Computed values

Calculations on URh2Si2 [Fmmm] (+2.25% biaxial strain in the (110) plane) with PBEsol+SOC yield a magnetic moment per atom of 0.0 μ_B/atom.
Calculations on CoNiPt2 [P-1] with DFT-PBEsol yield a magnetic moment per atom of 0.8 μ_B/atom.
With DFT (r2SCAN), we obtain for Au2CrNi [No. 119] a magnetic moment per atom of 0.0 μ_B/atom.
With N12-SX, we obtain for C12H12Br2Cl2CuN2 [No. 2] (+3% (001) biaxial strain, out-of-plane dimension fixed) a magnetic moment per atom of 0.0 μ_B/atom.
Calculations on Cr2Ge2Y [No. 139] (in the YCr2Si2 lattice) with DFT (r2SCAN) yield a magnetic moment per atom of 0.0 μ_B/atom.
With DFT (LDA), we obtain for LiMnAs [P4/nmm] (on the lattice of CrMnAs) a magnetic moment per atom of 0.9 μ_B/atom.
Calculations on Fe4IrTi [No. 216] with DFT (r2SCAN) (remark: doubtful) yield a magnetic moment per atom of 1.7 μ_B/atom.
Calculations on FePt4Zn [No. 123] (-3% biaxial strain parallel to (001)) with DFT (r2SCAN) yield a magnetic moment per atom of 0.6 μ_B/atom.
Calculations on PtSe2Te2V [No. 187] with DFT-PBEsol yield a magnetic moment per atom of 0.1 μ_B/atom.
With DFT (LDA), we obtain for CoIr9Ru2 [No. 123] (+2.4% biaxial strain parallel to (001)) (remark: doubtful) a magnetic moment per atom of 0.0 μ_B/atom.
With hybrid DFT (HSE06), we obtain for MgNi8 [No. 139] a magnetic moment per atom of 0.6 μ_B/atom.
Calculations on Heusler-type Mn3Si (+1% biaxial strain parallel to (001)) with DFT (r2SCAN) yield a magnetic moment per atom of 1.8 μ_B/atom.
Calculations on Fe3MnCo2Ni6 [Pm] with SCAN yield a magnetic moment per atom of 1.6 μ_B/atom.
With hybrid DFT (HSE06), we obtain for Mn4Pt3 [No. 146] (pressure: 15 GPa) (remark: not the ground state) a magnetic moment per atom of 2.5 μ_B/atom.
With DFT (LDA), we obtain for CoPt [No. 123] (in the RuPt lattice) a magnetic moment per atom of 1.1 μ_B/atom. Measurements on unstrained CoPt (P4/mmm) find a net moment of 1.2 μB/atom.
With TM, we obtain for AlCr2InSe6 [No. 8] (spin-polarized, FM) a magnetic moment per atom of 0.6 μ_B/atom.
With DFT-PBEsol, we obtain for AgCu4Pt2Ru [No. 166] a magnetic moment per atom of 0.2 μ_B/atom.
Calculations on BaGd2Se3 [No. 12] with DFT (r2SCAN) yield a magnetic moment per atom of 0.0 μ_B/atom.
With BEEF-vdW, we obtain for FeN [No. 139] a magnetic moment per atom of 0.0 μ_B/atom.
With DFT (r2SCAN), we obtain for CoMn4Ni4Pt [No. 83] (remark: not the ground state; doubtful: the run may have ended in a false, metastable or unconverged electronic or spin state) a magnetic moment per atom of 1.9 μ_B/atom.
With DFT-PBEsol, we obtain for CaMnO2 [No. 123] (in the CaFeO2 lattice) a magnetic moment per atom of 0.8 μ_B/atom.
Calculations on CuPdS6Sn2 [No. 8] with hybrid DFT (HSE06) yield a magnetic moment per atom of 0.1 μ_B/atom.
With DFT (r2SCAN), we obtain for Fe5MnPt4 [No. 123] a magnetic moment per atom of 2.1 μ_B/atom.
With DFT (r2SCAN), we obtain for O3RuSr [No. 74] (+2% (010) biaxial strain, out-of-plane dimension fixed) a magnetic moment per atom of 0.4 μ_B/atom. In experiments on unstrained O3RuSr (orthorhombic perovskite, Pnma), the saturation moment per atom is 0.28 μB.